Computed values

Compound; Space group; Case; Theory; Calculated E_g [eV]; observed
cubic SrNbO3; -; -; DFT (PBEsol); 0.00; -
USbTe; P4/nmm; -; HSE06 hybrid DFT; 0.00; band gap = 0 eV (a metal, no gap)
HfZrFeNi; Amm2; -; HISS; 0.00; -
CuHg2BSe4; I-4; -; HSE06 hybrid DFT; 0.72; -
Li2WS3; R-3c; -; r2SCAN meta-GGA; 0.00; -
TaNbV2Cr2; Imm2; 1 + 1 superlattice; WC; 0.00; -
CdHgSe2; P4/mmm; 1 + 1 superlattice; r2SCAN meta-GGA; 0.00; -
Cs2AuCuTeSe; C2/m; 2 + 2 superlattice; DD-r2SCANH; 3.29; -
Lu4Sb2BiAs; R-3m; 1 + 1 superlattice; HSE06 hybrid DFT; 0.00; -
SrAuSi; P-6m2; -; HSE06 hybrid DFT; 0.00; -
MnFeNi4GaSi; P4/mmm; 3 + 3 superlattice; HSEsol; 0.00; -
KNaIn2As2; Cm; 1 + 1 superlattice; PBE0; 1.33; -
Sr2SiGeO6; P4/mmm; 1 + 1 superlattice; BEEF-vdW; 0.76; -
Zr2InN; R-3m; -; DFT (PBEsol); 0.00; -
NbSe2; R-3m; -; r2SCAN-L; 0.00; NbSe2 (trigonal prismatic polymorph): band gap = 0 eV (a metal, no gap)
YLuNb2O8; C2; 1 + 1 superlattice; DD-RSH-CAM; 6.38; -